compound & space group & case & method & remark & calculated lowest direct bandgap [eV] & observed \\
\hline
rock-salt ScN(001) slab & Fm$\bar{3}$m & slab thickness = 4.5 Å & LDA & - & 0.322 & bulk ScN (rock-salt, Fm-3m): smallest direct gap 2.1 eV \\
YScN$_2$ (yttrium scandium nitride) & P4/mmm & (110) facet, slab thickness = 4.7 Å & HSE03 & - & 1.244 & - \\
zinc-blende AlAs & F-43m & (110) surface, 8.1 Å film & HSE06@PBE & - & 2.338 & bulk AlAs (zincblende, F-43m): smallest direct gap 3.14 eV (300 K, transmission) \\
Al2O3 & - & (0001) film, about 9 Å thick & PBE0@PBE & - & 7.323 & - \\
SnSi$_3$ (tin silicide) & Cmcm & (001) facet, film thickness: 8.0 Å, termination: H & HSE06@PBE & - & 1.781 & - \\
zinc-blende GaAs & F-43m & (110) surface, 16.3 Å film & PBEsol & - & 0.739 & bulk GaAs (sphalerite, F-43m): band gap 1.42 eV (298 K) \\
Ga2Al2P3As & Cm & (010) surface, 5.9 Å film & WC & - & 1.073 & - \\
α-cristobalite SiO$_2$(100) slab & - & slab thickness = 5.0 Å & PBE & - & 6.632 & bulk SiO2 (P42/mnm): optical gap 8.75 eV (single crystal, 290 K, optical absorption threshold) \\
WSeTe & P$\bar{3}$m1 & nanosheet, 2-layer stack & HSE06@PBE & - & 1.985 & - \\
WMo2S6 & Cm & sheet, 2 layers & PBE & - & 1.174 & - \\
rutile SnO$_2$ & P4$_2$/mnm & - & PBEsol & - & 0.613 & band gap 3.5 eV (approximate) \\
Ba$_2$PCl(11$\bar{2}$0) slab & R$\bar{3}$m & slab thickness = 4.6 Å & HSE06@PBE & - & 1.922 & - \\
Sb$_2$S$_3$ & Pnma & nanosheet, layer count 1 & PBE+D3 & - & 1.233 & bulk Sb2S3 (Pnma): smallest direct gap 1.72 eV (single crystal, optical absorption) \\
monoclinic Ga$_2$O$_3$(100) slab & - & slab thickness = 11.9 Å & HSE06@PBE & - & 3.968 & bulk Ga2O3 (β, C2/m): smallest direct gap 4.9 eV (ARPES) \\
Zn$_2$PI & R3m & nanosheet, layer count 1 & HSE06@PBE & - & 2.144 & - \\
SnGeN$_2$(010) slab & Ima2 & slab thickness = 3.8 Å & PBEsol & - & 1.130 & - \\
Li$_2$ClF(110) slab & P4/mmm & slab thickness = 21.2 Å & HSE06+D3(BJ) & - & 7.648 & - \\
GeBi$_2$S$_2$Te$_2$ & R$\bar{3}$m & - & PBE & doubtful: the gap is so narrow that the bands may be crossed or inverted & 0.096 & - \\
wolframite-type ScTaO$_4$(001) slab & - & slab thickness = 10.1 Å & HSE03 & - & 4.553 & - \\
B1 SrSe(110) slab & - & slab thickness = 19.7 Å & HSE06@PBE & - & 2.755 & bulk SrSe (NaCl type, Fm-3m): smallest direct gap 4.47 eV (single crystal, 2 K, direct gap at X point) \\
α-SnSe & - & nanosheet, 3-layer stack & LDA & - & 1.048 & bulk SnSe (Pnma): smallest direct gap 1.3 eV (bulk) \\
γ-SnF$_2$(001) slab & P4$_1$2$_1$2 & slab thickness = 8.2 Å & HSE06 & - & 5.259 & - \\
t-ZrO$_2$(100) slab & - & slab thickness = 9.1 Å & HSEsol & - & 4.535 & ZrO2 (tetragonal, P42/nmc): smallest direct gap 5.87 eV (film, nanostructure, 5 nm layers in Al2O3 nanolaminate, Al2O3 absorption subtracted, optical transmission and reflection) \\
MgZnSSe & P3m1 & (11-20) surface, 4.1 Å film & HSEsol & - & 4.066 & - \\
hexagonal GaP(10$\bar{1}$0) slab & - & slab thickness = 13.3 Å & MS2 & - & 1.817 & GaP (wurtzite, P63mc): band gap 2.13 eV (nanostructure, 4 K) \\
Mg2CdZnO4 & P3m1 & (11-20) surface, 8.3 Å film & HSE06 & - & 3.063 & - \\
α-GeTe(11$\bar{2}$0) slab & R3m & slab thickness = 8.5 Å & PBE0@PBE & - & 1.904 & - \\
K2NiF4-type Ba$_2$PbO$_4$(001) slab & - & slab thickness = 19.9 Å & PBE0@PBE & - & 3.473 & - \\
KCaCO3F & P-6m2 & (11-20) surface, 12.9 Å film & HSE06 & - & 5.510 & - \\
CdSiCl$_6$ & R3 & - & LDA & - & 3.447 & - \\
TiO$_2$ (titanium oxide) & P6$_2$22 & (11$\bar{2}$0) facet, slab thickness = 9.5 Å & HSE06 & - & 4.522 & bulk TiO2 (anatase, I41/amd): smallest direct gap 3.5 eV \\
GaAlSbAs(11$\bar{2}$0) slab & R3m & slab thickness = 4.2 Å & HSEsol & - & 2.230 & - \\